## tetragonal TaRhAu (space group I4mm, #107)
r²SCAN results
density of states within about 0.2 eV of the Fermi level: 0.535 states/eV per atom
mean Fermi velocity: 3.887 10⁵ m/s

## B5P2NSb2 (space group R3m)
GGA-PBEsol results
density of states within about 0.2 eV of the Fermi level: 0.116 states/eV per atom

## rhombohedral LuAsO3 (space group R3m, #160)
HSE results
calculated band gap: 5.6 eV

## monoclinic KP3O8 (space group C2/m, #12)
GGA-PBEsol results
electron effective mass: 0.74 m_e

## tetragonal Hf2Cu2SnSiAs2 (space group P-4m2, #115)
mBEEF results
volume: 16 Å³/atom

## orthorhombic Hg2Pt2Ga (space group Immm, #71)
PET-MAD-S 1.6 (machine-learned potential) results
remark: without LO-TO splitting
highest zone-center phonon: 271 cm-1

## tetragonal BaCdAsF (space group P4/nmm, #129), under uniaxial strain of +0.75% in the [001] direction
LDA results
hole mass (harmonic mean over directions): 0.335 m_e
energy relative to the unstrained cell: 0.181 meV/atom
uniaxial stress, positive in tension: 0.348 GPa

## monoclinic VFePdNi (space group P2/m, #10), lattice fixed to that of MnFePdNi
SevenNet-0 (machine-learned potential) results
bulk modulus: 162 GPa

## monoclinic TiWO4 (space group C2/m, #12)
HSE results
calculated band gap: 0.0 eV

## AlB2-type CrB2
HSEsol results
remark: doubtful
volume: 8 Å³/atom
expt.: volume 7.82 Å³/atom (diffraction)

## zinc blende MnTe
MS-PBEl results
magnetic moment: 2.5 μB/atom

## LaFeO3 (space group P4/mbm)
HSE results
remark: doubtful
calculated band gap: 1.4 eV